First-principles data

r2SCAN meta-GGA predicts that MgAl2SnAs4 [#121] (remark: doubtful: two programs disagree under PBEsol) has a V/N of 25.1 Å³/atom.
r2SCAN meta-GGA predicts that PtAuAg2 [#12] has a V/N of 16.7 Å³/atom.
PET-MAD-S 1.6 (machine-learned potential) gives CsHgBiF6 [P312] a V/N of 23.4 Å³/atom.
GGA-PBEsol gives Ba2SO5 [#5] a V/N of 17.7 Å³/atom.
r2SCAN+D3(BJ)+SOC gives TaN [P63/mmc] a V/N of 10.5 Å³/atom. When it is measured, the volume is 9.89 Å³/atom (diffraction).
GGA-PBEsol gives GeSi2N4 [#11] a V/N of 11.1 Å³/atom.
EAM (force field) predicts that Ag9Cu [#47] has a V/N of 16.6 Å³/atom.
GGA-PBEsol gives Sc3Sn2Si3 [P-62m] a V/N of 19.5 Å³/atom.
GGA-PBEsol predicts that Ca2AuO2Br [#166] has a V/N of 19.4 Å³/atom.
r2SCAN meta-GGA predicts that vanadium dioxide(R) has a V/N of 9.8 Å³/atom. Measurements on it find a volume of 9.77 Å³/atom (diffraction).
rVV10 predicts that ZrTaSnTe6 [P1] has a V/N of 31.7 Å³/atom.
PET-OMAD-S+D3(BJ) (machine-learned potential) gives Ga3NPAs [Imm2] a V/N of 17.1 Å³/atom.
rev-vdW-DF2 gives TaNb3S8 [#44] a V/N of 18.9 Å³/atom.
SevenNet-0 (machine-learned potential) predicts that RbKBi2O4 [#5] has a V/N of 21.7 Å³/atom.
GGA-PBEsol predicts that Ru3RhAl4 [#139] has a V/N of 13.1 Å³/atom.
r2SCAN+D4 gives CdZn2S3 [#44] a V/N of 21.1 Å³/atom.